First-principles data

LiNbO3-type zinc metastannate (R3c), uniaxial [11-20] strain of +2%, laterally clamped
functional: GGA-PBEsol
remark: doubtful
ΔE vs. the undeformed cell: 3.965 meV atom⁻¹

InFeNAs (P3m1)
functional: r2SCAN+rVV10
mean atomic volume: 15.8 Å^3/atom

Sr2InMnO5F (Pmmm)
functional: MACE-MPA-0 (machine-learned potential)
remark: not the ground state
bulk modulus: 109 GPa

intermetallic Fe2Mn2Ni (I4mm)
functional: GGA-PBEsol
remark: not the ground state
enthalpy of formation: 0.10 eV atom⁻¹

GaAlPSb (R3m), -2.25% biaxial strain in the (0001) plane, other dimensions held
functional: GGA-PBEsol
theoretical E_gap: 0.00 eV

antifluorite lithium sulfide, (110) in-plane biaxial strain of +1.2%
functional: SevenNet-l3i5 (machine-learned potential)
ΔE vs. the undeformed cell: 1.183 meV atom⁻¹
mean in-plane stress (negative in compression): 0.986 GPa

Zn3SSeTe (P3m1), -0.5% biaxial strain in the (0001) plane
functional: MACE-MPA-0 (machine-learned potential)
ΔE vs. the undeformed cell: 0.393 meV atom⁻¹
mean in-plane stress (negative in compression): -0.519 GPa

Heusler MnCo2Si (Fm-3m)
functional: PET-OMat-S (machine-learned potential)
polycrystalline longitudinal elastic wave velocity vl: 6.720 km/s
isotropic aggregate VS: 3.592 km/s
θD from the mean sound velocity: 534.6 K
measured: Debye temperature 520 K (calorimetric, low-temperature specific heat)

GeSi2 (I-4m2), +1% biaxial strain in (001), no Poisson relaxation
functional: GFN1-xTB (tight binding)
lowest optical phonon frequency at Γ (imaginary shown as negative): 84.75 cm-1

magnesium cadmium zinc sulfide MgCd4ZnS6 (P3m1), (10-10) in-plane biaxial strain of -2.4%
functional: GLLB-SC
me*: 0.21 m_e

ordered Co2In0.5Ga0.5 (P-6m2)
functional: LDA
mean atomic volume: 11.9 Å^3/atom

indium phosphide (InP)
functional: PET-MAD-S 1.6 (machine-learned potential)
Vickers hardness (empirical model): 4.507 GPa
polycrystalline longitudinal elastic wave velocity vl: 4.707 km/s
isotropic aggregate VS: 2.518 km/s
θD from the mean sound velocity: 283.7 K
measured: Vickers hardness 435 kgf/mm² (sphalerite, square pyramid, H50 load), longitudinal speed of sound 5.13 km/s (zincblende, 300 K), transverse speed of sound 3.103 km/s (zincblende, 300 K, one of two shear modes), Debye temperature 420 K (cubic, 300 K)